Simulation summary

[MACE-MPA-0 (machine-learned potential)] Na2TiO3 in C2/c: volume = 11.4 Å³ per atom
[PET-OMat-S+D3(BJ) (machine-learned potential)] Mg5Zn3Se6Te2 in #1: volume = 26.2 Å³ per atom
[MACE-MPA-0 (machine-learned potential)] Co3RuSi8 in #221: volume = 13.5 Å³ per atom
[PBE+D3(BJ)] zinc blende GaP: volume = 20.4 Å³ per atom; vs measured: volume 20.24 Å³/atom (diffraction)
[DFT (PBE)] zinc blende CdO: volume = 16.9 Å³ per atom; vs measured: CdO (Fm-3m): volume 12.94 Å³/atom (diffraction)
[MACE-MPA-0 (machine-learned potential)] YTaMoW3 in #160: volume = 18.6 Å³ per atom
[PET-OMAD-S (machine-learned potential)] ZrScBC2 in Cmcm: volume = 11.5 Å³ per atom
[DFT (PBE)] BaSrPb2 in #6: volume = 40.0 Å³ per atom
[PET-OMAD-S (machine-learned potential)] rutile WO2 in #136: volume = 11.0 Å³ per atom; vs measured: WO2 (P21/c): volume 11.09 Å³/atom (diffraction)
[PET-OMat-S (machine-learned potential)] Zn2Cd3S3Se2 in #8: volume = 25.0 Å³ per atom
[DFT (PBE)] ScTaFeCo in #99: volume = 14.9 Å³ per atom
[MACE-MPA-0 (machine-learned potential)] HfTaNbN3 in #8: volume = 11.1 Å³ per atom
[MACE-MPA-0 (machine-learned potential)] HfZrTi2O8 in #44: volume = 11.8 Å³ per atom
[SevenNet-l3i5 (machine-learned potential)] K2PbPBr in #65 (remark: doubtful: it relaxed to a cell whose proportions differ from the given one's by over 8%): volume = 36.4 Å³ per atom
[PET-OMat-S (machine-learned potential)] Li2TaNbS6 in #146: volume = 19.7 Å³ per atom
[DFT (PBEsol)] β-Sn: volume = 26.9 Å³ per atom; vs measured: volume 27.06 Å³/atom (298 K, diffraction)